Simulation summary

perovskite strontium ferrate(IV), (111) biaxial strain, ε = -1% | optPBE-vdW | calculated E_gap 0.00 eV; vs expt.: SrFeO3 (Pm-3m): band gap = 0.0 eV (film, ellipsometry)
TaFe4Au (space group F-43m) | WC | calculated E_gap 0.00 eV
PbSnSTe (space group I-4m2) | DFT-r2SCAN | calculated E_gap 0.00 eV
CaPO3 (space group R-3) | r2SCAN+D3(BJ) | calculated E_gap 1.89 eV
Lu3CuO6 (space group P-1), +3% axial strain in the [010] direction | DFT-PBEsol | calculated E_gap 0.48 eV
antiperovskite Sr3SnO, -3% biaxial strain in (001), no Poisson relaxation | DFT-HSE06 | calculated E_gap 0.00 eV
C4H7BrClNS2 (space group Cc), pressure: 2 GPa | GLLB-SC | calculated E_gap 4.03 eV
YScTl2Se4 (space group P-1), P-1 order | DFT-HSE06 | calculated E_gap 1.41 eV
Pd2AuTe6 (space group P-31m) | OFR2 | calculated E_gap 0.00 eV
Al4PAsSb2 (space group Cm), -3% uniaxial strain along [001] | DFT-HSE06 | calculated E_gap 1.48 eV
2H-molybdenum(IV) telluride, (11-20) biaxial strain, ε = +1.5% | vdW-DF3-opt2 | calculated E_gap 0.74 eV; vs expt.: unstrained MoTe2 (2H, P63/mmc): band gap = 1.0 eV
Co2Au3In2Bi (space group Pmm2), pressure: 12 GPa | PBEsol+DMFT | calculated E_gap 0.00 eV
Mo2ZrSnS8 (space group Amm2) | rVV10 | calculated E_gap 0.00 eV
WV3S2Se6 (space group P3m1) | DFT-HSE06 | calculated E_gap 0.00 eV
ilmenite-type lithium metaniobate, shear strain of +5.4% between the [1-100] and [0001] directions | PBE0 | calculated E_gap 6.34 eV; vs expt.: unstrained LiNbO3 (R3c): optical gap = 3.83 eV (optical absorption)
Ba3Au2Zn2P4 (space group P-3m1), at 4 GPa | DFT-HSE06 | calculated E_gap 0.00 eV
Ca3SiO5 (space group I4/mcm) | rSCAN | calculated E_gap 4.75 eV
NaHg2GaS4 (space group I-42m), +2.25% biaxial strain in (001), no Poisson relaxation | DFT (LDA) | calculated E_gap 0.63 eV
cubic tripotassium hexafluoroaluminate, (001) biaxial strain, ε = +1% | DFT-HSE06 | calculated E_gap 8.45 eV
C14 TaCo2 (space group P63/mmc), (0001) biaxial strain, ε = +1% | mBEEF | calculated E_gap 0.00 eV
In8AlGaP6Bi4 (space group C2) | DFT-PBEsol | calculated E_gap 0.00 eV
Pd7Al (space group P-1) | HISS | calculated E_gap 0.00 eV
SeO2Cl2 (space group Fdd2), pressure: 4 GPa | GLLB-SC | calculated E_gap 4.25 eV
BeCdGe2P4 (space group I-4) | TM | calculated E_gap 1.09 eV
NiGe (space group P213), +2% uniaxial strain along [111], other dimensions held | OFR2 | calculated E_gap 0.00 eV
Nb6CuAsP (space group P-6), -1.2% biaxial strain in the (0001) plane | vdW-DF-cx | calculated E_gap 0.00 eV
Pb2CdBeTe4 (space group P3m1) | WC | calculated E_gap 0.55 eV
Ca2AgBiS4 (space group P2/m), same cell size and shape as Ca2AgBiSe4 | WC | calculated E_gap 0.99 eV
CaAlF5 (calcium pentafluoroaluminate) (space group Immm) | AK13 | calculated E_gap 9.69 eV
ordered SnZnTe0.75Se1.25 (space group Cmm2), 58% unlike-species pairs, Cmm2 ordering | DFT-HSE06 | calculated E_gap 0.00 eV
Sc6AlGaO (space group P42/mmc) | DFT (LDA) | calculated E_gap 0.00 eV
MoP2 (molybdenum diphosphide) (space group C2/m), +1.2% axial strain in the [001] direction | DFT-HSE06 | calculated E_gap 0.00 eV; vs expt.: unstrained MoP2 (orthorhombic Cmc21): band gap = 0 eV (metallic, no gap)